{"compound": "Sr3WO6 (strontium tungsten oxide)", "space_group": "P21/c, monoclinic", "method": "r2SCAN meta-GGA", "average volume per atom [Å^3/atom]": 14.8}
{"compound": "Cs2LiInF6 (cesium lithium indium fluoride)", "space_group": "P-3m1, trigonal", "method": "r2SCAN meta-GGA", "average volume per atom [Å^3/atom]": 18.4}
{"compound": "RbP2N3F2", "space_group": "P31m", "method": "r2SCAN meta-GGA", "average volume per atom [Å^3/atom]": 14.4}
{"compound": "intermetallic Ti2Ni9Sn", "space_group": "R-3m, rhombohedral", "method": "r2SCAN meta-GGA", "average volume per atom [Å^3/atom]": 11.8}
{"compound": "intermetallic Cs3LiPb4", "space_group": "R3m, rhombohedral", "method": "r2SCAN meta-GGA", "average volume per atom [Å^3/atom]": 53.5}
{"compound": "Sc3NiCuSi", "space_group": "Cmcm", "method": "r2SCAN meta-GGA", "average volume per atom [Å^3/atom]": 17.4}
{"compound": "BaCuF4", "space_group": "Cmc21", "method": "GGA-PBE", "average volume per atom [Å^3/atom]": 15.2, "expt.": "volume = 14.46 Å³/atom (diffraction)"}
{"compound": "KBa4BiP2 (potassium barium bismuth phosphide)", "space_group": "C2/c, monoclinic", "system": "NM calculation", "method": "r2SCAN+rVV10", "average volume per atom [Å^3/atom]": 38.6}
{"compound": "FrCsTe (francium cesium telluride)", "space_group": "F-43m, cubic", "method": "r2SCAN+rVV10", "average volume per atom [Å^3/atom]": 59.4}
{"compound": "Co2PtS3 (cobalt platinum sulfide)", "space_group": "P-4m2, tetragonal", "method": "r2SCAN+rVV10", "average volume per atom [Å^3/atom]": 17.8}
{"compound": "Tl7CuF9 (thallium copper fluoride)", "space_group": "C2/m, monoclinic", "method": "r2SCAN meta-GGA", "average volume per atom [Å^3/atom]": 20.3}
{"compound": "MgRu2Ge (magnesium ruthenium germanide)", "space_group": "Fm-3m, cubic", "method": "r2SCAN meta-GGA", "average volume per atom [Å^3/atom]": 13.8}